Simulation summary

## GaPtO2 (space group No. 166)
a Pourbaix diagram (r²SCAN, with tabulated energies of ions and oxides) results
mole fraction of constituent elements other than O and H leached or evolved as gas at 0.8 V, pH 1: 50 %
V(O-containing solid products)/V(parent) at pH 1, E = 0.8 V: 0.0
thermodynamic driving force for aqueous decomposition at pH 1 and a potential of 0.8 V: 0.16 eV atom⁻¹